Calculated properties

Crystal, Symmetry, System, Method, Remark, Result, measured
hexagonal barium tin oxide (BaSnO3), No. 194, -, DFT (PBE), -, computed smallest direct gap 2.504 eV, "BaSnO3 (Pm-3m): smallest direct gap = 3.5 eV (single crystal, onset of direct absorption, approximate, ellipsometry)"
rhombohedral Sb, No. 166, +2.25% biaxial (11-20) strain at constant perpendicular cell length, DFT (PBEsol), -, computed band gap 0.0 eV, unstrained Sb (amorphous): band gap = 0.1 eV
Mo4S7Se, P3m1, at 1 GPa, GFN1-xTB (tight binding), doubtful: it relaxed to a cell whose proportions differ from the given one's by over 8%, hole mass (harmonic mean over directions) 1.044 m_e, -
Ti2PtNiSi2, Pmn21, +1.5% biaxial strain in the (010) plane, DFT (PBEsol), -, "density of states within about 0.4 eV of the Fermi level 0.504 states/eV per atom; energy relative to the unstrained cell 6.697 meV/atom; mean in-plane stress, positive in tension 5.228 GPa", -
orthorhombic Fe2RhCo intermetallic, No. 65, (100) plane strained biaxially by +1%, DFT (PBE), -, magnetic moment 2.1 μB/atom, -
orthorhombic lutetium niobium oxide (Lu3NbO7), No. 63, -, HSE06@PBE, -, computed band gap 4.8 eV, "Lu3NbO7 (alloy, Fm-3m): band gap = 3.8 eV (absorption edge in optical transmission)"
rhombohedral lithium tantalum oxide (Li8TaO6), No. 148, -, PET-OMat-S (machine-learned potential), -, shear modulus (Hill average) 52.97 GPa; Young's modulus (Hill average) 135.3 GPa; elastic constant C11 175.7 GPa; elastic constant C12 76.44 GPa; elastic constant C13 62.19 GPa; elastic constant C33 161.7 GPa, -
hexagonal TiSiC2, No. 186, -, PET-OMat-S (machine-learned potential), -, shear modulus (Hill average) 75.07 GPa; Young's modulus (Hill average) 196.8 GPa; elastic constant C11 317.4 GPa; elastic constant C12 109.2 GPa; elastic constant C13 90.05 GPa; elastic constant C33 343.9 GPa, -
MoAl, R-3m, -, DFT (PBEsol), -, volume 15 Å³/atom, -
A15 Nb3Ga, -, -, PET-OMAD-S (machine-learned potential), -, volume 17 Å³/atom, volume = 17.21 Å³/atom (diffraction)
CuO, Fm-3m, -, MS2, doubtful: it includes the strain energy of another functional's geometry, formation energy -0.4 eV/atom, CuO (C2/c): formation enthalpy = -0.81526 eV/atom (298 K)
trigonal TaMo3S5Se3, No. 156, (0001) plane strained biaxially by +2%, r²SCAN+rVV10, doubtful, largest spin moment on one atom 0.452 μB, -